Simulation summary

- orthorhombic PtNi8La2Si (Immm): GGA-PBEsol formation enthalpy -0.5 eV atom⁻¹
- orthorhombic SnMgS3 (Pnma): PET-OMAD-S (machine-learned potential) formation enthalpy -0.7 eV atom⁻¹
- tetragonal SnPt2Rh (P4/mmm): r²SCAN+rVV10 formation enthalpy -0.4 eV atom⁻¹
- orthorhombic AgLi2PSe2S2 (Fmm2): GGA-PBEsol formation enthalpy -0.6 eV atom⁻¹
- hexagonal AgTi4C2Sb (P-6m2): vdW-DF2 formation enthalpy -0.5 eV atom⁻¹
- LiSrCuF6 (P312): HSE formation enthalpy -2.8 eV atom⁻¹
- monoclinic InTlCaBr4 (Cm): HSE formation enthalpy -1.5 eV atom⁻¹
- tetragonal Ba2Sb (I4/mmm): GGA-PBEsol formation enthalpy -0.9 eV atom⁻¹
- trigonal VTi4TaC3 (P3m1): HSE (remark: doubtful: it includes the strain energy of another functional's geometry) formation enthalpy -0.7 eV atom⁻¹
- monoclinic Sn2ZrS2Se4 (C2/m): rev-vdW-DF2 formation enthalpy -0.7 eV atom⁻¹
- L21 SnMnCo2: r²SCAN+rVV10 formation enthalpy -0.2 eV atom⁻¹ [experimental value: formation enthalpy -62.41 kJ/mol, or -0.1617 eV/atom (powder, 298 K, high-temperature direct synthesis calorimetry)]
- tetragonal VGeSb (I4mm): LDA formation enthalpy -0.1 eV atom⁻¹